DFT results

compound, space group, case, functional, remark, result, experiment
orthorhombic AlB₃N₂As₂, #25, -, HSEsol, -, computed band gap 0.28 eV, -
cubic Cs₂SiH₆, #225, uniaxially strained by -2% along [001], GAM, -, elastic strain energy 0.587 meV/atom; uniaxial tensile stress (negative in compression) -0.427 GPa, -
YAuPd4, F-43m, -, PET-OMat-S (machine-learned potential), -, bulk modulus B0 131 GPa, -
perovskite SrVO₃, -, applied [110]–[001] shear of +2.25%, vdW-DF2, -, total magnetic moment per atom 0.16 Bohr magnetons per atom, -
trigonal Ga₃AlSe₂S₂, #156, -, mTASK, -, computed minimum direct band gap 3.107 eV, -
orthorhombic Ba₄Sr₆PdPt, #47, -, MACE-MPA-0 (machine-learned potential), -, heat of formation -0.29 eV atom⁻¹, -
hexagonal NaRbLa₂O₄, #187, -, DFT (r2SCAN), doubtful, hole conductivity effective mass (directional harmonic mean) 1.739 m₀, -
triclinic C₂₀H₂₀AsF₆O₄S₁₂, #2, pressurized to 1 GPa, rVV10, -, a 5.401 Å; b 9.208 Å; c-axis length 15.64 Å; volumetric mass density 2.111 g/cm3; avg. NN distance rNN 1.352 Å; minimum distance from H to its nearest neighbors 1.092 Å, "C20H20AsF6O4S12 (P-1): a = 5.752, b = 9.428, c = 15.874 Å (single crystal, 293 K, single-crystal X-ray diffraction, on the paper's own axes)"
monoclinic LaIn₂BiSe₄, #10, +1.2% isotropic strain within the (010) plane, DFT (r2SCAN), -, longest In bond length in the first coordination shell 3.350 Å; εzz (z normal to the (010) plane) -0.802 %, -
Ba2ZnF6, I4/mmm, -1% biaxial strain in the (110) plane, DD-RSH-CAM, -, computed band gap 10.86 eV, -
V7Ni, Im-3m, -, WC, -, computed band gap 0.00 eV, -
V3Co, Pm-3n, +1% uniaxial strain along [110], DFT (r2SCAN), -, computed band gap 0.00 eV, -
MgB2Se4, I4/m, on the lattice of MgB2S4, SevenNet-l3i5 (machine-learned potential), -, bulk modulus B0 71 GPa, -
C26H10F4S4, P21/c, at 1.5 GPa, r2SCAN+D3(BJ), without LO-TO splitting, highest-frequency Γ mode without LO–TO splitting 3256 cm⁻¹, -
tetragonal Ba₃CaTi₄O₁₀, #139, -, DFT-PBEsol, -, average volume per atom 13.7 Å3/atom, -
hexagonal SrAuAs, #187, -2.4% isotropic strain within the (0001) plane, HSE03+SOC, -, electronic DOS in a window of about ±0.2 eV centered on the Fermi energy 0.235 states/eV per atom; average Fermi velocity 4.253 10⁵ m/s; elastic strain energy 18.70 meV/atom; mean in-plane stress σ∥ (positive = tensile) -5.026 GPa, -
CaB6, Pm-3m, -, DFT-PBEsol, -, "speed of sound (longitudinal, polycrystalline) 10.36 km s⁻¹; isotropic aggregate VS 5.832 km s⁻¹; elastic Debye temperature θD 894.8 K", "Debye temperature = 700 K (diffraction, x-ray)"
orthorhombic Pt₆GeSi₂, #69, -, SCAN, -, computed band gap 0.00 eV, -
MoFe2AuN, P4/mmm, -, PET-OMat-S (machine-learned potential), -, average volume per atom 12.7 Å3/atom, -
α-zinc pyrovanadate, #15, -, DFT (r2SCAN), -, minimum distance from V to its nearest neighbors 1.667 Å; longest V bond length in the first coordination shell 1.773 Å, -
Cu2Sb-type manganese aluminum germanide, -, "-2.25% (001) biaxial strain, out-of-plane dimension fixed", HISS, -, electronic DOS in a window of about ±0.2 eV centered on the Fermi energy 0.297 states/eV per atom; electron spin polarization in an energy window around EF -36.44 %; highest spin magnetic moment among all atomic sites 3.434 μ_B, "unstrained MnAlGe (P4/nmm): ordered moment = 1.4 μB (powder, for Mn, neutron diffraction)"
orthorhombic RhSn₂, #64, uniaxially strained by -1% along [100], PET-MAD-S 1.6 (machine-learned potential), -, elastic strain energy 0.818 meV/atom; uniaxial tensile stress (negative in compression) -1.308 GPa, -
monoclinic Ti₄PbSiN₂, #10, -, HISS, -, electronic DOS in a window of about ±0.2 eV centered on the Fermi energy 0.337 states/eV per atom, -
tetragonal Ta₅Mn₄Ir, #123, uniaxially strained by +1.2% along [110], DFT (r2SCAN), -, average volume per atom 14.6 Å3/atom, -